{"formula": "ZnSnAs2", "sg": "P3m1", "xc": "PET-OMat-S (machine-learned potential)", "shear modulus (Hill average) [GPa]": 25.32, "Young's modulus (Hill average) [GPa]": 64.93, "elastic constant C11 [GPa]": 93.18, "elastic constant C12 [GPa]": 42.46, "elastic constant C13 [GPa]": 19.69, "elastic constant C33 [GPa]": 98.36, "expt.": "ZnSnAs2 (I-42d): Young's modulus = 98 GPa"}
{"formula": "PbTiO3", "sg": "Amm2", "xc": "CHGNet 0.3.0 (machine-learned potential)", "volume [Å³ per atom]": 13, "expt.": "PbTiO3 (P4mm): volume = 12.62 Å³/atom (298 K, diffraction)"}
{"formula": "CdZnS2", "sg": "P3m1", "case": "on the lattice of CdZnSe2", "xc": "DFT (PBEsol)", "shear modulus (Hill average) [GPa]": 23.29, "Young's modulus (Hill average) [GPa]": 56.93, "elastic constant C11 [GPa]": 64.48, "elastic constant C12 [GPa]": 20.64, "elastic constant C13 [GPa]": 14.25}
{"formula": "LuAgZnP2", "sg": "P3m1", "xc": "DFT-LDA", "remark": "doubtful: the gap is so narrow that the bands may be inverted", "electron effective mass [electron masses]": 0.34}
{"formula": "ordered SrIn0.8Al0.2", "sg": "P4/mmm", "xc": "SevenNet-l3i5 (machine-learned potential)", "lowest optical phonon at the zone centre (negative if imaginary) [cm⁻¹]": 31.32}
{"formula": "Cu3Au3Sn2", "sg": "P-6m2", "case": "+1.6% biaxial strain in (10-10), no Poisson relaxation", "xc": "DFT (PBEsol)", "density of states within about 0.2 eV of the Fermi level [states/eV per atom]": 0.280, "energy relative to the unstrained cell [meV/atom]": 6.401, "mean in-plane stress, positive in tension [GPa]": 3.777}
{"formula": "YGa3N4", "sg": "P3m1", "xc": "DFT (PBEsol)", "remark": "without LO-TO splitting", "highest zone-center phonon [cm⁻¹]": 719}
{"formula": "Co2NiSi6", "sg": "P-3m1", "case": "under biaxial strain of -3.6% in the (0001) plane", "xc": "DFT (PBEsol)", "strain normal to the (0001) plane [%]": 3.956}
{"formula": "CsMgF3", "sg": "Pm-3m", "xc": "WC", "shear modulus (Hill average) [GPa]": 40.40, "Young's modulus (Hill average) [GPa]": 101.5, "elastic constant C11 [GPa]": 107.5, "elastic constant C12 [GPa]": 50.35, "elastic constant C44 [GPa]": 50.93}
{"formula": "RuSe2", "sg": "Pnnm", "case": "in the FeSe2 lattice", "xc": "DFT (PBEsol)", "bulk modulus [GPa]": 261}
{"formula": "TiNb", "sg": "R-3m", "xc": "DFT (PBEsol)", "density of states within about 0.4 eV of the Fermi level [states/eV per atom]": 1.652, "energy relative to the Cmmm order [meV/atom]": 10.99}
{"formula": "ordered PdSe0.5Te0.5", "case": "two-dimensional crystal", "xc": "DFT (PBEsol)", "density of states within about 0.2 eV of the Fermi level [states/eV per atom]": 1.015, "mean in-plane Young's modulus of the sheet [N/m]": 22.21}
{"formula": "W2AlN3", "sg": "P-6m2", "xc": "DFT (PBEsol)", "volume [Å³ per atom]": 10}
{"formula": "ordered Ba0.5Sr0.5Hf0.5Ti0.5O3", "sg": "F-43m", "xc": "revPBE", "theoretical smallest direct gap [eV]": 2.521}
{"formula": "ordered In0.5Al0.5As0.5Sb0.5", "sg": "Pmm2", "xc": "DFT-LDA", "remark": "doubtful: it includes the strain energy of another functional's geometry", "formation energy [eV per atom]": -0.2}
{"formula": "ordered Ta0.5Nb0.5N", "sg": "P-6m2", "case": "[1-100], [0001] shear strain component = +3.6%", "xc": "PBE+rVV10L", "density of states within about 0.2 eV of the Fermi level [states/eV per atom]": 0.197, "mean Fermi velocity [10⁵ m/s]": 4.318, "energy relative to the unstrained cell [meV/atom]": 8.820, "shear stress [GPa]": 7.347}
{"formula": "Ga2AlAs3", "sg": "Imm2", "case": "uniaxial strain ε = +0.8% along [010]", "xc": "GLLB-SC", "hole mass (harmonic mean over directions) [m_e]": 0.149}
{"formula": "SnGeSi4", "sg": "Imm2", "case": "-0.75% biaxial strain in the (001) plane", "xc": "HSE06@PBE", "remark": "doubtful: the step to a band edge, which was taken from another method's bands, may not hold here", "theoretical smallest direct gap [eV]": 0.936}
{"formula": "CdZnAl4O8", "sg": "F-43m", "case": "+4.5% uniaxial strain along [110], other dimensions held", "xc": "MACE-MPA-0 (machine-learned potential)", "energy relative to the unstrained cell [meV/atom]": 18.12, "uniaxial stress, positive in tension [GPa]": 12.15}
{"formula": "HfVS4", "sg": "P21/m", "xc": "WC", "theoretical band gap [eV]": 0.0}
{"formula": "In3GaAs2Sb2", "sg": "P-4m2", "xc": "PET-OMAD-S (machine-learned potential)", "volume [Å³ per atom]": 30}
{"formula": "ordered Zr0.25Ti0.75Si", "sg": "Pmmm", "xc": "DFT-LDA", "density of states within about 0.2 eV of the Fermi level [states/eV per atom]": 0.577}
{"formula": "TaAgAl2", "sg": "I4/mmm", "xc": "PET-OMat-S (machine-learned potential)", "remark": "without LO-TO splitting", "highest zone-center phonon [cm⁻¹]": 277}
{"formula": "KZnCO3F", "sg": "P-6m2", "xc": "PET-OMat-S (machine-learned potential)", "volume [Å³ per atom]": 13, "expt.": "KZnCO3F (P-6c2): volume = 13.02 Å³/atom (293 K, diffraction)"}